{"formula": "CoNi5", "sg": "P-62m, hexagonal", "xc": "SevenNet-0 (machine-learned potential)", "bulk modulus B0 [GPa]": 221}
{"formula": "Al4Cu2Fe", "sg": "I4/mmm, tetragonal", "xc": "MACE-MPA-0 (machine-learned potential)", "ΔHf [eV atom⁻¹]": -0.27}
{"formula": "CO2-III", "sg": "Cmce", "xc": "PBEsol+D3", "calculated min. direct gap [eV]": 7.111}
{"formula": "CCo2Sc", "sg": "P6_222, hexagonal", "case": "at 10 GPa", "xc": "mBEEF", "density of states within about 0.4 eV of the Fermi energy [states/eV per atom]": 0.755}
{"formula": "AlLaO6ScY", "sg": "R3, rhombohedral", "case": "-1.5% uniaxial strain along [11-20], other dimensions held", "xc": "DFT (PBEsol)", "remark": "doubtful", "conduction-band effective mass [mₑ]": 3.14}
{"formula": "B20 cobalt monosilicide", "case": "-1.5% biaxial strain in the (110) plane", "xc": "GFN1-xTB (tight binding)", "V/N [Å^3/atom]": 11.3}
{"formula": "YAgSSe", "sg": "P21", "case": "at 8 GPa", "xc": "optB88-vdW", "directionally averaged hole effective mass (harmonic mean) [mₑ]": 0.472}
{"formula": "C3OTi4", "sg": "R-3m, rhombohedral", "xc": "SevenNet-0 (machine-learned potential)", "ΔHf [eV atom⁻¹]": -1.38}
{"formula": "C6H4S4", "sg": "P-1", "xc": "PBEsol+D3", "remark": "doubtful", "directionally averaged hole effective mass (harmonic mean) [mₑ]": 3.257}
{"formula": "As2CuU", "sg": "P4/nmm, tetragonal", "xc": "r2SCAN meta-GGA", "remark": "doubtful: it includes the strain energy of another functional's geometry", "ΔHf [eV atom⁻¹]": -0.66}
{"formula": "rock-salt tantalum carbide", "xc": "DFT (PBEsol)", "lattice parameter along the a axis [Å]": 4.443, "D_calc [g/cm3]": 14.61, "mean nearest-neighbor separation [Å]": 2.222, "observed": "a = 4.455 Å, density 14.48 g/cm³ (fcc)"}
{"formula": "Al5Ni2Ta", "sg": "I4/mmm, tetragonal", "xc": "DFT (PBEsol)", "ΔHf [eV atom⁻¹]": -0.47}